Simulation summary

AgCu2Al (space group R3m, no. 160), at a pressure of 1.5 GPa / r2SCAN / lattice constant a: 4.235 Å / c-axis lattice parameter: 20.86 Å / ρ_calc: 8.053 g/cm³ / average distance from each atom to its closest neighbor: 2.527 Å / minimum distance from Cu to its nearest neighbors: 2.425 Å / longest Cu bond length in the first coordination shell: 3.113 Å
Heusler Co2MnSi (space group Fm-3m) / LDA / lattice constant a: 5.513 Å / ρ_calc: 7.964 g/cm³ / average distance from each atom to its closest neighbor: 2.387 Å [observed: a = 5.65 Å (L2_1 Heusler)]
TaWGe2Si2 (space group C2/m, no. 12), +3% isotropic strain within the (010) plane / PBEsol / lattice constant a: 9.032 Å / b: 3.204 Å / c-axis lattice parameter: 6.757 Å / ρ_calc: 10.37 g/cm³ / average distance from each atom to its closest neighbor: 2.698 Å / minimum distance from Si to its nearest neighbors: 2.694 Å
YScNb2O8 (space group P2), -1.5% biaxial strain in the (001) plane / PBEsol / lattice constant a: 4.932 Å / b: 5.317 Å / c-axis lattice parameter: 5.203 Å / ρ_calc: 5.472 g/cm³ / average distance from each atom to its closest neighbor: 1.948 Å / minimum distance from Y to its nearest neighbors: 2.261 Å
Mn2PtGa (space group Pmmm, no. 47), ε_[010] = +2%, uniaxial / PBEsol / lattice constant a: 2.733 Å / b: 3.830 Å / c-axis lattice parameter: 5.209 Å / ρ_calc: 11.41 g/cm³ / average distance from each atom to its closest neighbor: 2.603 Å / minimum distance from Mn to its nearest neighbors: 2.601 Å
CdGePAs (space group R3m, no. 160), ε_[0001] = -2%, uniaxial / PBEsol / lattice constant a: 4.100 Å / c-axis lattice parameter: 19.75 Å / ρ_calc: 5.040 g/cm³ / average distance from each atom to its closest neighbor: 2.440 Å / minimum distance from As to its nearest neighbors: 2.369 Å / longest As bond length in the first coordination shell: 2.527 Å
rhombohedral BaTiO3 (space group R3m, no. 160), at a pressure of 3 GPa / PBE / lattice constant a: 5.698 Å / c-axis lattice parameter: 7.016 Å / ρ_calc: 5.888 g/cm³ / average distance from each atom to its closest neighbor: 2.063 Å / minimum distance from Ba to its nearest neighbors: 2.787 Å / longest Ba bond length in the first coordination shell: 2.934 Å [observed: BaTiO3 (R3m) at ambient pressure: a = 5.657, c = 6.957 Å (diffraction); BaTiO3 (phase not stated) at ambient pressure: density 6.02 g/cm³ (with 0.45 wt% Fe2O3)]
CdZnTe2 (space group P3m1), +1.6% uniaxial strain along [1-100] / PBEsol / lattice constant a: 4.468 Å / c-axis lattice parameter: 7.301 Å / ρ_calc: 5.762 g/cm³ / average distance from each atom to its closest neighbor: 2.682 Å / minimum distance from Cd to its nearest neighbors: 2.778 Å / longest Cd bond length in the first coordination shell: 2.802 Å
ordered CoSi0.25Ge0.75 (space group R3, no. 146) / PBE / lattice constant a: 6.503 Å / c-axis lattice parameter: 7.891 Å / ρ_calc: 8.305 g/cm³ / average distance from each atom to its closest neighbor: 2.348 Å / minimum distance from Ge to its nearest neighbors: 2.371 Å / longest Ge bond length in the first coordination shell: 2.871 Å
layered perovskite La2Ag2Ti3O10 / LDA / lattice constant a: 3.795 Å / c-axis lattice parameter: 27.84 Å / ρ_calc: 6.601 g/cm³ / average distance from each atom to its closest neighbor: 1.977 Å [observed: a = 3.825, c = 28.884 Å (diffraction)]
WTe2 (space group Pmn21, no. 31) / rVV10 / lattice constant a: 3.566 Å / b: 6.371 Å / c-axis lattice parameter: 14.28 Å / ρ_calc: 8.986 g/cm³ / average distance from each atom to its closest neighbor: 2.791 Å / closest interatomic contact involving tungsten: 2.753 Å [observed: a = 3.496, b = 6.282, c = 14.073 Å (orthorhombic Td, earlier experimental lattice parameter, on the paper's own axes), density 9.49 g/cm³ (orthorhombic)]
ordered PbHf0.5Ti0.5O3 (space group Pmm2, no. 25) / PBE / lattice constant a: 4.054 Å / b: 8.012 Å / c-axis lattice parameter: 4.287 Å / ρ_calc: 8.786 g/cm³ / average distance from each atom to its closest neighbor: 2.054 Å
NbTi3O8 (space group Pmm2, no. 25), +2.4% isotropic strain within the (010) plane / r2SCAN / lattice constant a: 3.950 Å / b: 5.919 Å / c-axis lattice parameter: 9.163 Å / ρ_calc: 2.825 g/cm³ / average distance from each atom to its closest neighbor: 1.877 Å / minimum distance from Ti to its nearest neighbors: 1.795 Å
CaPbZr2S6 (space group Pmm2, no. 25) / PBEsol / lattice constant a: 4.889 Å / b: 9.807 Å / c-axis lattice parameter: 5.207 Å / ρ_calc: 4.138 g/cm³ / average distance from each atom to its closest neighbor: 2.509 Å
RuCoNi2Si8 (space group P2/m, no. 10), -1.5% isotropic strain within the (001) plane / PBE / lattice constant a: 6.824 Å / b: 3.770 Å / c-axis lattice parameter: 6.665 Å / ρ_calc: 5.165 g/cm³ / average distance from each atom to its closest neighbor: 2.329 Å / minimum distance from Si to its nearest neighbors: 2.290 Å
ordered AsSeBr0.25Cl0.25I0.5, atomically thin sheet, uniaxial strain of +0.75% parallel to the shortest primitive vector / PBEsol / lattice constant a: 3.846 Å / b: 9.773 Å / average distance from each atom to its closest neighbor: 2.558 Å / height difference Δz between the highest and lowest atoms: 6.964 Å / minimum distance from Se to its nearest neighbors: 2.419 Å / longest Se bond length in the first coordination shell: 2.654 Å
KLaCrO3 (space group C2), +2.4% biaxial strain in the (001) plane / PBEsol / lattice constant a: 5.394 Å / b: 12.40 Å / c-axis lattice parameter: 3.625 Å / ρ_calc: 5.141 g/cm³ / average distance from each atom to its closest neighbor: 2.107 Å / minimum distance from Cr to its nearest neighbors: 1.931 Å
Ca3MgF8 (space group Cmmm) / PBE / lattice constant a: 7.559 Å / b: 10.79 Å / c-axis lattice parameter: 3.843 Å / ρ_calc: 3.140 g/cm³ / average distance from each atom to its closest neighbor: 2.271 Å / minimum distance from Mg to its nearest neighbors: 2.204 Å
CaCdCo4O8 (space group F-43m, no. 216), at a pressure of 5 GPa / PBE / lattice constant a: 8.381 Å / ρ_calc: 5.825 g/cm³ / average distance from each atom to its closest neighbor: 1.956 Å / minimum distance from Cd to its nearest neighbors: 2.122 Å / longest Cd bond length in the first coordination shell: 2.122 Å / relative change in volume ΔV/V_0: -2.643 %
ordered SnS0.5Te0.5 (space group P4/mmm, no. 123) / PBE / lattice constant a: 4.349 Å / c-axis lattice parameter: 6.192 Å / ρ_calc: 5.630 g/cm³ / average distance from each atom to its closest neighbor: 3.075 Å / minimum distance from S to its nearest neighbors: 3.075 Å / longest S bond length in the first coordination shell: 3.096 Å
Hf4ZrS2Se8 (space group P-3m1), at 1.5 GPa / PBE+D3(BJ) / lattice constant a: 3.668 Å / c-axis lattice parameter: 29.36 Å / ρ_calc: 7.285 g/cm³ / average distance from each atom to its closest neighbor: 2.625 Å / minimum distance from S to its nearest neighbors: 2.533 Å / longest S bond length in the first coordination shell: 2.533 Å
MnCoPtNi (space group Pmmm, no. 47) / PBE / lattice constant a: 3.686 Å / b: 3.692 Å / c-axis lattice parameter: 3.719 Å / ρ_calc: 12.06 g/cm³ / average distance from each atom to its closest neighbor: 2.609 Å
CdGa2As2 (space group Cmmm, no. 65), at a pressure of 4 GPa / r²SCAN+D3(BJ) / lattice constant a: 3.716 Å / b: 19.13 Å / c-axis lattice parameter: 2.688 Å / ρ_calc: 6.981 g/cm³ / average distance from each atom to its closest neighbor: 2.583 Å / minimum distance from Ga to its nearest neighbors: 2.557 Å
Ruddlesden–Popper Sr3Co2O5Cl2, -2% isotropic strain within the (001) plane / PBEsol / lattice constant a: 3.725 Å / c-axis lattice parameter: 24.97 Å / ρ_calc: 5.096 g/cm³ / average distance from each atom to its closest neighbor: 2.213 Å / minimum distance from Co to its nearest neighbors: 1.848 Å / longest Co bond length in the first coordination shell: 1.882 Å [observed: unstrained Sr3Co2O5Cl2 (I4/mmm): a = 3.891, c = 23.875 Å (diffraction)]